PbSnF4 (C2221), (010)-plane biaxial strain: +1% | DFT (PBEsol) | energy relative to the unstrained cell 0.793 meV/atom | mean in-plane stress, positive in tension 0.865 GPa
SnSi2O6 (C2), +1.5% strain applied along the [100] axis | HSE06 hybrid DFT | calculated band gap 5.22 eV
wurtzite AlSb | GW (G0W0 from PBE) | calculated smallest direct gap 1.647 eV [measured: AlSb (zincblende, F-43m): smallest direct gap = 2.32 eV (77 K, optical)]
MgCoO2 (Pmmm), fixed CdCoO2 cell | MS2 | magnetic moment 0.00 μB/atom
ScInAlN3 (P3m1), fixed ScInGaN3 cell | LAK | calculated band gap 2.30 eV
Ga2SeTe2, sheet | RPBE | work function 5.01 eV
ZrNbMo2Si4 (Pmmm) | DFT (PBE) (remark: doubtful: it includes the strain energy of another functional's geometry) | formation energy -0.22 eV/atom
B2 AgLa, (001)-plane biaxial strain: +1% | DFT (PBE) | density of states within about 0.2 eV of the Fermi level 1.100 states/eV per atom | mean Fermi velocity 4.384 10⁵ m/s | energy relative to the unstrained cell 0.499 meV/atom | mean in-plane stress, positive in tension 0.238 GPa
Tl3AsS3 (R3m) | HSE06@PBE | calculated band gap 1.30 eV
Sr2HfPbO6 (Amm2) | DFT-LDA | calculated smallest direct gap 1.589 eV
ordered TiS0.5TeSe0.5, 2D sheet, both in-plane lattice constants changed by +1% | DFT-LDA | work function 5.26 eV
Ag5PS4Cl2 (Amm2) | DFT-LDA | volume 19.6 Å³/atom [measured: volume = 21.53 Å³/atom (diffraction)]
TaN (P63/mmc) | PBE+rVV10L | density of states within about 0.2 eV of the Fermi level 0.168 states/eV per atom
WNbMo2 (C2/m), fixed TaNbMo2 cell | DFT-LDA | density of states within about 0.2 eV of the Fermi level 0.460 states/eV per atom | mean Fermi velocity 7.277 10⁵ m/s
InGa2As3 (P3m1) | GFN1-xTB (tight binding) | lowest optical phonon at the zone centre (negative if imaginary) 26.37 cm⁻¹
Li2HfWO6 (P4/m) | AM05 | calculated band gap 2.20 eV
Fe2Co3Pt3 (Fmmm), fixed Fe2Co3Ni3 cell | DFT (PBEsol) | magnetic moment 1.20 μB/atom
24R-ZnS (R3m) | mBJ | calculated smallest direct gap 3.814 eV [measured: ZnS (sphalerite, F-43m): band gap = 3.6 eV (at Γ)]
Cs2LiLuCl6 (R-3m) | DFT-LDA | electron effective mass 1.13 m_e
NaCuO (P4/mmm) | DFT (PBEsol) | volume 14.0 Å³/atom [measured: NaCuO (I4/m): volume = 15.31 Å³/atom (diffraction)]
α-Al | TPSS | elastic constant C44 39.21 GPa [measured: C44 = 28.3 GPa (at room temperature, on a single crystal)]
Mg3AsBi (Cmme) | r2SCAN+D3(BJ) | calculated band gap 0.00 eV
Li4Sb3Br3 (Cm) | DFT (PBE) | volume 30.8 Å³/atom
hexagonal close-packed Os | r2SCAN meta-GGA | volume 14.0 Å³/atom [measured: volume = 13.98 Å³/atom (diffraction)]